Q: What does DFT (PBEsol) give for Ba$_{3}$In$_{2}$O$_{5}$Se in P4/mmm?
A: The volume per atom is 18.5 A^3/atom.

Task: estimate the HSE06+D3 result for In$_{7}$GaSe$_{8}$ in R3m.
Answer: volume per atom 29.5 A^3/atom

Q: What does PET-OMAD-S+D3(BJ) (machine-learned potential) give for ScSe$_{2}$ in P-1?
A: The volume per atom is 22.6 A^3/atom.

Task: estimate the PET-OMAD-S (machine-learned potential) result for ZrAuZn2 in Cmcm.
Answer: volume per atom 16.5 A^3/atom

Task: estimate the DFT (PBEsol) result for VW3Ir4 in Imm2.
Answer: volume per atom 14.6 A^3/atom

Q: What does rev-vdW-DF2 give for PtTa$_{2}$S$_{2}$Se$_{4}$ in C2/m?
A: The volume per atom is 21.1 A^3/atom.

Task: estimate the DFT (PBEsol) result for Ba3Mg3CdAu4 in Cm.
Answer: volume per atom 26.2 A^3/atom

Q: What does DFT (PBEsol) give for HfZrAs2S2 in Imm2?
A: The volume per atom is 18.4 A^3/atom.

Task: estimate the hybrid DFT (HSE06) result for Ag$_{2}$InAsSe$_{4}$ in Aem2.
Answer: volume per atom 27.7 A^3/atom

Task: estimate the OFR2 result for CaPtAl$_{3}$ in Fmm2.
Answer: volume per atom 19.4 A^3/atom

Q: What does DFT (PBEsol) give for Ba$_{2}$IrGa in R3m?
A: The volume per atom is 35.4 A^3/atom.

Measurements on CaTiO3 (Pnma) find a volume of 11.17 Å³/atom (298 K, diffraction).
Task: estimate the rigid-ion Morse (force field) result for CaTiO$_{3}$ in R-3.
Answer: volume per atom 12.4 A^3/atom